Computed values

Within revTPSS, C15 HfV2 (space group Fd-3m) is found to have a magnetic moment of 0.00 μB per atom. Within RPBE, tetragonal HgF (space group I4/mmm) is found to have a formation energy of -1.07 eV per atom. When it is measured, the formation enthalpy is -492 kJ/mol for Hg2F2 (tetragonal, 298 K). sanbornite (BaSi2O5) was studied in HSE06+D3, where its computed band gap equals 6.73 eV. Within evGW0, monoclinic NaAsS2 (space group P2_1/c) (r2SCAN-optimized structure) is found to have a computed band gap of 2.68 eV. In experiments on NaAsS2 (P21/c), the band gap is 2.23 eV. rock-salt EuO was studied in DFT (r2SCAN), where its cohesive energy equals 5.54 eV per atom. Within r2SCAN, corrected for spin-orbit coupling, monoclinic Pb7Bi4Se13 (space group C2/m) is found to have a formation energy of -0.46 eV per atom. Within r2SCAN0, cubic perovskite CsSnCl3 is found to have a computed least direct gap of 1.94 eV. As measured, CsSnCl3 (Pm-3m) has an optical gap of 2.83 eV (at room temperature, by diffuse reflectance, on a powder). orthorhombic Ba2GdInTe5 (space group Cmc2_1) was studied in revPBE+D3, where its formation energy equals -1.31 eV per atom. rock-salt NaBr was studied in revPBE+D3, where its isotropic shear modulus equals 13.9 GPa, its isotropic Young's modulus equals 34.8 GPa, its isotropic Poisson's ratio equals 0.248, its elastic constant C11 equals 54.2 GPa, its elastic constant C12 equals 7.4 GPa and its elastic constant C13 equals 7.4 GPa. As measured, it has a shear modulus of 11.6 GPa, a Young's modulus of 29 GPa, a Poisson's ratio of 0.264 (NaCl structure, polycrystal, 298 K, Voigt-Reuss-Hill average of single-crystal constants, from single-crystal elastic constants), a C11 of 38.7 GPa (rock-salt, single crystal, 293 K) and a C12 of 9.7 GPa (rock-salt, single crystal, 293 K). beta-NiGa was studied in DFT (r2SCAN), where its lattice constant a equals 2.878 Å. Measurements on it find a = 2.892 Å (diffraction). cubic perovskite KMnF3 (space group Pm-3m) was studied in SCAN, where its lattice constant a equals 4.169 Å. In the lab, it shows a = 4.19 Å. rhombohedral VCl3 (space group R-3) was studied in LAK, where its computed band gap equals 0.81 eV. Experimentally, VCl3 (R-3) has a band gap of 2.08 eV (film, 1 layer, 4.3 K, scanning tunnelling spectroscopy). Within DFT (r2SCAN), half-Heusler MnNiSb is found to have a volume of 17.1 Å³ per atom. As measured, it has a volume of 17.16 Å³/atom (diffraction). Within DFT (r2SCAN), Zr3Al (space group Pm-3m) is found to have a volume of 21.0 Å³ per atom. When Zr3Al (Pm-3m) is measured, the volume is 21.18 Å³/atom (diffraction). Within optB88-vdW, MoI2 (space group Cmce) is found to have a magnetic moment of 0.00 μB per atom. Within PBE0, Cs2SnP2Se6 (space group P21/c) (on the r2SCAN+rVV10 structure) is found to have a computed band gap of 3.40 eV. In experiments on it, the band gap is 2.06 eV (monoclinic). tetragonal NaAlGe (space group P4/nmm) was studied in B3LYP, where its formation energy equals -0.31 eV per atom. Within vdW-DF2, YPtSb (space group F-43m) is found to have a volume of 26.4 Å³ per atom. Experimentally, YPtSb (F-43m) has a volume of 23.05 Å³/atom (diffraction). CrC6O6 (space group Pnma) was studied in DFT-PBEsol, where its lattice constant a equals 12.489 Å, its lattice constant b equals 11.496 Å and its lattice constant c equals 6.642 Å. In the lab, CrC6O6 (Pnma) shows a = 11.474, b = 10.894, c = 6.189 Å (11 K, diffraction, on the paper's own axes). Within G₀W₀@r2SCAN, triclinic NbI5 (space group P-1) (geometry from r2SCAN plus rVV10 nonlocal correlation) is found to have a computed band gap of 1.53 eV. Experimentally, NbI5 (phase not stated) has a band gap of 1.0 eV. Within optB88-vdW, rock-salt MgS (space group Fm-3m) (remark: without LO-TO splitting) is found to have a highest zone-center phonon of 228 cm⁻¹. Measurements on MgS (Fm-3m) find a highest zone-centre phonon of 240 cm⁻¹ (infrared spectroscopy). beta-MgMoO4 was studied in RPBE, where its volume equals 14.5 Å³ per atom. As measured, it has a volume of 13.23 Å³/atom (293 K, diffraction). 1T-PtS2 was studied in PBE+D3, where its lattice constant a equals 3.583 Å and its lattice constant c equals 4.662 Å. As measured, PtS2 (P-3m1) has a = 3.543, c = 5.039 Å (Cd(OH)2 type, 293 K, X-ray powder diffraction). hexagonal Sc5Ga3 (space group P6_3/mcm) was studied in DFT (r2SCAN), where its lattice constant a equals 8.080 Å and its lattice constant c equals 5.948 Å. Measurements on it find a = 8.067, c = 6.036 Å (Si3Mn5 type).